First-principles data

| compound | space group | case | theory | remark | ω_max(Γ) [cm-1] | lab value |
|---|---|---|---|---|---|---|
| WSSe | - | sheet, -1.2% biaxial strain in its plane | GFN1-xTB (tight binding) | without LO-TO splitting | 428 | - |
| C15 ScAl2 | Fd-3m | +4.5% biaxial strain in the (001) plane, other dimensions held | r2SCAN meta-GGA | without LO-TO splitting | 411 | - |
| ordered Ga0.5Al0.5As0.5Sb0.5 | #160 | - | PBE+D3(BJ) | without LO-TO splitting | 361 | - |
| hexagonal-diamond Ge | P63/mmc | - | GFN1-xTB (tight binding) | without LO-TO splitting | 230 | highest zone-centre phonon 299 cm⁻¹ (4-layer polytype, powder, Raman) |
| ordered WTe0.5Se1.5 | - | atomically thin sheet | r2SCAN meta-GGA | without LO-TO splitting | 294 | - |
| hcp Cd | - | at 6 GPa | DFT-LDA | without LO-TO splitting | 140 | - |
| B2AsSb | #156 | - | PW91 | without LO-TO splitting | 649 | - |
| Sr2CaO3 | P-3m1 | -1.2% biaxial strain in the (0001) plane | rigid-ion Morse (force field) | without LO-TO splitting | 516 | - |
| Zn2MgSe3 | #44 | - | DFT (PBEsol) | without LO-TO splitting | 293 | - |
| GeSi2N4 | #74 | -0.8% biaxial strain in the (001) plane | SevenNet-0 (machine-learned potential) | without LO-TO splitting | 910 | - |
| Ti4ZnGaC2 | P-6m2 | - | PET-OMat-S (machine-learned potential) | without LO-TO splitting | 640 | - |
| PtAs2 | #15 | - | DFT (PBE) | without LO-TO splitting | 280 | - |